| Compound | Space group | System | Theory | Volume [Å³ per atom] | experimental value |
|---|---|---|---|---|---|
| Nb₁₀CoRh | C2/m, #12 | (100)-plane biaxial strain: -3% | GGA-PBEsol | 16 | - |
| WMo₃SSe₇ | P3m1, #156 | - | rVV10 | 21 | - |
| LiAlGe | F-43m | - | MS2 | 18 | volume = 17.81 Å³/atom (293 K, diffraction) |
| Cs₂LiOCl | P4/mmm, #123 | - | DFT-LDA | 25 | - |
| In4NAs3 | Cm | - | GGA-PBEsol | 24 | - |
| Al₆Ge₅ | R-3c, #167 | - | MACE-MPA-0 (machine-learned potential) | 21 | - |
| ordered In₁.₅Al₀.₅Se₃ | R3, #146 | - | MACE-MPA-0 (machine-learned potential) | 25 | - |
| AgSb₃ | R-3m, #166 | - | PET-OMat-S (machine-learned potential) | 27 | - |
| FePtNi | I4mm, #107 | - | MS1 | 13 | - |
| rock-salt GaN | Fm-3m, #225 | (110)-plane biaxial strain: +1.5% | DFT-LDA | 10 | unstrained GaN (P63mc): volume = 11.52 Å³/atom (diffraction) |
| CrB₄ | Immm, #71 | - | r²SCAN | 7 | volume = 7.45 Å³/atom (diffraction) |
| Mg₂CdZnTe₄ | Pmm2, #25 | - | vdW-DF3-opt1 | 32 | - |